Computed values

With r2SCAN+U, we obtain for NiTa$_2$O$_6$ (nickel tantalate) in P$\bar{1}$, #2 a density ρ of 7.67 g/cm3 and a ΔE vs. competing phases of 120 meV atom⁻¹.

Calculations on BaGaN in C2/m, #12 with r2SCAN+rVV10 yield a density ρ of 5.29 g/cm3, a ΔE vs. competing phases of 68 meV atom⁻¹, a cohesive energy per atom of 4.02 eV per atom and a Fermi-level density of states of 0.25 per eV per atom.

Calculations on the (110) surface plane of Mg$_2$ZnSeS$_2$ in Cmc2$_1$, #36 (against: ZnSe) with HSE06, as a correction to r2SCAN+rVV10 yield a HSE06 ionization potential of 7.00 eV and an EA (HSE06) of 3.12 eV.

With DFT-r2SCAN, we obtain for the (10$\bar{1}$1) surface plane of TlMgF$_3$ (thallium magnesium fluoride) in P6$_3$/mmc, #194 a surface energy per unit area of 0.6 J m-2.

Calculations on SrMg2P2 in P-3m1 with DFT-r2SCAN yield a density ρ of 2.83 g/cm3, a ΔE vs. competing phases of -126 meV atom⁻¹ and a cohesive energy per atom of 3.55 eV per atom.

With DFT-HSE06, we obtain for Mg$_2$HgS$_3$ in Fdd2, #43 a total magnetic moment per atom of 0.0 μB/atom.

Calculations on Ag2HgI2 in C2/m with DFT-HSE06 yield a theoretical minimum vertical gap between the valence and conduction bands of 1.49 eV.

Calculations on the (001) surface plane of Zn$_2$GeAs$_4$ in Pnma, #62 with RPBE (remark: on (001), C nearest to Zn, O to As and Zn) yield a final-state energy E$_{FS}$ for CO$_2$ dissociation (adjacent fragments, RPBE) of 1.57 eV.

With revTPSS, we obtain for La2AgIn8 in P4/mmm a total magnetic moment per atom of 0.0 μB/atom.

Calculations on Zn$_4$(P$_2$S$_6$)$_3$ in C2/m, #12 with the study of doping limits (r2SCAN+rVV10, against HSE06's band edges) yield a p-type Fermi-level pinning energy above the valence-band maximum of 0.14 eV.

Calculations on AlTe (aluminum monotelluride) in P6$_3$/mmc, #194 (without spin polarization) with r2SCAN+rVV10 yield an enthalpy of formation of -0.4 eV per atom.

With the study of a defect in DD-RSH-CAM (with r2SCAN's lattice and size correction), we obtain for interstitial carbon in enargite-type copper selenophosphate a defect acceptor level above the VBM (DD-RSH-CAM) of 1.55 eV.

Calculations on Zn$_3$TeSe$_2$ in Cc, #9 with DFT-r2SCAN yield a mean atomic volume of 25 Å³/atom.

Calculations on the (010) surface plane of Sr$_3$Zr$_2$O$_7$ in Fmm2, #42 with DFT-r2SCAN yield an IP of 4.6 eV.

Calculations on chalcopyrite copper gallium telluride with DFT-HSE06 yield a theoretical bandgap energy of 1.4 eV. Measurements on it find a band gap of 1.2 eV.

With DFT-HSE06, we obtain for Li$_{16}$Fe$_8$GaB$_7$O$_{32}$ in C2, #5 a max. atomic moment of 3.80 Bohr magnetons, a μ$_{0M}$ of 0.00 T and a ferromagnetic stabilization energy relative to the lowest competing magnetic order of -8 meV per magnetic atom.

Calculations on interstitial sodium in hexagonal lanthanum(III) oxide with the study of a defect (r2SCAN, against HSE06's band edges, with one trapped carrier's self-interaction removed) yield an E$_f$(defect) at E$_F$ = (E$_V$ + E$_C$)/2 for the most favorable chemical potentials of 0.55 eV and an interstitial formation energy at mid-gap (elemental reference) of 0.55 eV.

Calculations on BaYCuTe$_3$ in Cmcm, #63 with DD-r2SCANH with spin-orbit coupling yield a theoretical bandgap energy of 1.1 eV.

With DFT-r2SCAN, we obtain for Hf12ZrN7 in R-3 a theoretical bandgap energy of 0.0 eV.

Calculations on BaLaGaO$_4$ in P2$_1$2$_1$2$_1$, #19 with the study of doping limits (r2SCAN, against HSE06's band edges) yield a p-type Fermi-level pinning energy above the valence-band maximum of 1.23 eV.

Calculations on a neutral sulfur vacancy in InGaS$_3$ in Cmc2$_1$, #36 with HSE06+D3 yield a change in total cell magnetization due to one vacancy of 0.00 Bohr magnetons.

Calculations on SnV$_4$O$_{12}$ in C2/c, #15 with DFT-r2SCAN yield a mean atomic volume of 12 Å³/atom.

With r2SCAN, against HSE06's band edges, we obtain for a mercury atom occupying a gallium lattice site in Ca$_2$Ga$_2$O$_5$ in Ima2, #46 an acceptor ionization energy ΔE$_A$ from the valence band edge of 0.75 eV and a trap depth of the deepest defect level, relative to the nearest band edge of 0.75 eV.

Calculations on Mg3CdS4 in P-43m with DFT-r2SCAN yield a mean atomic volume of 23 Å³/atom.